crystal, space group, system, functional, remark, calculated largest E_g near the Fermi energy [eV], calculated energy gap between occupied and unoccupied states [eV], experiment
CaCu2O4, I41/a, "Lu substituting for Ca, 1 in 4", HSE06 hybrid DFT, -, 1.838, 0.000, -
Mg3BN3, P63/mmc, "Nb substituting for Mg (3-fold site), 1 in 24", optB88-vdW, "doubtful: the moment doesn't fit the electron count, so bands are partly filled on this k-mesh", 1.020, 0.000, -
Sr2SnO4 (distrontium stannate), Cmce, "substitutional calcium on the strontium site, 1 in 8", r2SCAN meta-GGA, -, 3.674, 3.674, "undoped Sr2SnO4 (Cmce): optical gap = 4.6 eV (roughly, at an unstated temperature, by optical absorption)"
Ba4SSe3, Pmmm, "Te substituting for S, 1 in 4", DFT (PBEsol), -, 1.788, 1.788, -